Simulation summary

DFT-PBE predicts that GeO2 [No. 9] ((001) in-plane biaxial strain of +1.5%, no out-of-plane cell relaxation) has a mean distance to the closest neighbouring atom of 1.762 Å, a minimum distance from Ge to its nearest neighbors of 1.757 Å and a first-shell Ge bond distance (max.) of 1.775 Å.
DFT-PBE predicts that a sheet of As4Se3S3 (+2% uniaxial strain along a shortest lattice vector, other dimensions held) has a calculated minimum direct energy gap of 2.154 eV.
DFT-PBEsol gives LiAlPCl [No. 186] an electronic density of states near the Fermi level (within about 0.2 eV) of 0.412 states/eV per atom.
PET-OMat-S (machine-learned potential) gives Ti2TaVGe2Si6 [No. 5] (ε_[010] = -3%, uniaxial) a V/N of 14.1 Å³/atom.
DFT-r2SCAN predicts that B1 BaSe (remark: without LO-TO splitting) has a highest phonon wavenumber at q = 0 (without LO–TO splitting) of 107 1/cm. In the lab, it shows a highest zone-centre phonon of 100 cm⁻¹ (infrared reflection TO mode).
AM05+U predicts that SnZnO2 [R-3m] (at 12 GPa) has an electronic density of states near the Fermi level (within about 0.2 eV) of 0.124 states/eV per atom.
DFT (LDA) predicts that an isolated sheet of Tl2Se (thallium selenide) has an E_vac − E_CBM of 3.50 eV.
DFT-r2SCAN predicts that Nb3AsP2 [No. 5] (-1.6% (001) biaxial strain) has a V/N of 16.1 Å³/atom.
DFT-r2SCAN gives Ba2RuNbO6 (barium ruthenium niobium oxide) [No. 123] (remark: doubtful) an electron spin polarization in an energy window around EF of -72.75 %.
PBE+U predicts that BaFe2GeO6 [No. 9] has a net magnetization of 0.00 μ_B/atom.
DFT-PBEsol predicts that VW3CN3 [Cm] (on the lattice of TaW3CN3) has an electronic density of states near the Fermi level (within about 0.2 eV) of 0.695 states/eV per atom.
DFT (LDA) predicts that GaAlPSb [No. 25] has an E_f of -0.25 eV atom⁻¹.
DFT-PBEsol predicts that an isolated sheet of RuOCl2 has an electronic density of states near the Fermi level (within about 0.2 eV) of 0.255 states/eV per atom.
DFT-PBE gives TiMoN (titanium molybdenum nitride) [No. 5] an E_f of -0.84 eV atom⁻¹.
DFT-r2SCAN predicts that MgTiO3 (magnesium titanium oxide) [No. 99] (external pressure of 10 GPa) has a ΔV/V of -10.14 %.
PET-OMAD-S (machine-learned potential) predicts that 4H-BaRuO3 [P63/mmc] (+3% biaxial strain in the (0001) plane) has an energy relative to the unstrained structure of 16.15 meV/atom and a mean in-plane stress (negative in compression) of 6.133 GPa.